| Crystal | Symmetry | Case | Method | Remark | Top optical phonon [cm⁻¹] | observed |
|---|---|---|---|---|---|---|
| In4GaP2Sb3 | R3m | -1% biaxial strain in the (0001) plane | GGA-PBEsol | without LO-TO splitting | 334 | - |
| MgCdZn3Se5 | Imm2 | - | GGA-PBEsol | without LO-TO splitting | 325 | - |
| ScRuCo2C | P4/mmm | +2% biaxial strain in the (001) plane | HSE | doubtful; without LO-TO splitting | 599 | - |
| CsYHgBr6 | P312 | - | r²SCAN | without LO-TO splitting | 196 | - |
| Zn2TiGeO6 | R3 | - | r²SCAN | without LO-TO splitting | 768 | - |
| MgSc2O4 | Cmcm | - | GGA-PBEsol | without LO-TO splitting | 665 | - |
| La6InAgZn4 | I4/mmm | on the lattice of Y6InAgZn4 | r²SCAN | without LO-TO splitting | 174 | - |
| Pb2Zn2Se3Te | R3m | on the lattice of Cd2Zn2Se3Te | GGA-PBEsol | without LO-TO splitting | 256 | - |
| ordered GaAs0.5Sb0.5 | Cm | +3% uniaxial strain along [100], other dimensions held | GGA-PBEsol | without LO-TO splitting | 240 | - |
| Ca3PN3 | P4/mmm | - | r²SCAN | without LO-TO splitting | 1046 | - |
| ilmenite CdSnO3 | R-3 | - | r²SCAN | without LO-TO splitting | 623 | - |
| BaCaIn2N2 | Imma | - | r²SCAN | without LO-TO splitting | 604 | - |
| MgHgGe2As3P | P1 | - | GGA-PBEsol | without LO-TO splitting | 360 | - |
| CoPdGe4 | R-3m | -3% biaxial strain in the (0001) plane, other dimensions held | r²SCAN | without LO-TO splitting | 275 | - |
| K2ZnSe2 | Ibam | on the lattice of K2ZnTe2 | HSE | without LO-TO splitting | 193 | - |
| CdHg2Be2O5 | R3m | - | CHGNet 0.3.0 (machine-learned potential) | without LO-TO splitting | 813 | - |
| MgZn4SeTe4 | Imm2 | - | r²SCAN | without LO-TO splitting | 304 | - |
| Ti4NbCo | P4/mmm | +2.25% shear strain between [001] and [100] | r²SCAN | without LO-TO splitting | 307 | - |
| Ga4AlAs2Bi3 | Imm2 | - | r²SCAN | without LO-TO splitting | 325 | - |
| Ga2SSe2 | Imm2 | - | PET-OMat-S (machine-learned potential) | without LO-TO splitting | 366 | - |
| CsLiS | P4/nmm | - | GGA-PBEsol | without LO-TO splitting | 385 | - |
| CaY2Cu2Au | I4mm | - | GGA-PBEsol | without LO-TO splitting | 201 | - |
| Pt2Cu3 | R-3m | - | MACE-MPA-0 (machine-learned potential) | without LO-TO splitting | 235 | - |
| MgBiSbF12 | P1 | - | HSE06+D3(BJ) | without LO-TO splitting | 709 | - |
| ordered Hg0.8Cd0.2S | R3m | - | r²SCAN | without LO-TO splitting | 286 | - |
| Cd2Sn2AsSb3 | C2 | - | GAM | without LO-TO splitting | 180 | - |
| TiAgZn2 | Fm-3m | - | HSE | without LO-TO splitting | 240 | - |
| Sc2In2YN5 | R3m | - | PBEsol0 | without LO-TO splitting | 651 | - |
| A15 Ta3Au | - | +1% uniaxial strain along [001], other dimensions held | HSE12s | without LO-TO splitting | 251 | - |
| BeCd3O4 | I-42m | on the lattice of BeZn3O4 | r²SCAN+D3(BJ) | without LO-TO splitting | 1037 | - |
| baddeleyite TiO2 | - | - | HSE | without LO-TO splitting | 813 | TiO2 (rutile, P42/mnm): highest zone-centre phonon = 826 cm⁻¹ (Raman) |
| Sr2Au3Pb | R-3m | on the lattice of Sr2Au3Ge | PET-OMat-S (machine-learned potential) | without LO-TO splitting | 170 | - |